First-principles data

rSCAN gives a sheet of AlBN₂ an electron affinity of 1.74 eV.
WC predicts that a sheet of In₆Te₃SeS₂ (remark: doubtful) has an electron affinity of 4.12 eV.
DFT (r2SCAN) gives a (110) film of InSb (about 11 Å thick, with As for the outermost Sb) an electron affinity of 4.06 eV.
DFT (r2SCAN) predicts that the (112̄0) facet of ordered Ga₀.₅Al₀.₅Sb in #160 (slab thickness = 4.4 Å) has an electron affinity of 3.80 eV.
DFT-PBEsol gives the (010) facet of demicheleite-(I) (bismuth sulfoiodide) (slab thickness = 6.2 Å) an electron affinity of 4.12 eV. When BiSI (Pnma) is measured, the electron affinity is 4.3 eV (film, nanostructure, UPS ionisation energy minus optical gap).
r²SCAN+D4 predicts that a sheet of Bi₂In₂As₃Br₃ in #8 (1L) (remark: doubtful) has an electron affinity of 4.75 eV.
r²SCAN+D4 predicts that the (112̄0) facet of CdBe₄S₃Se₂ in #160 (slab thickness = 3.6 Å) has an electron affinity of 2.99 eV.
HSE06@PBE gives the (101̄0) facet of wurtzite aluminum nitride (slab thickness = 10.8 Å) an electron affinity of 2.68 eV. In experiments on AlN (wurtzite, P63mc), the electron affinity is 1.9 eV (298 K).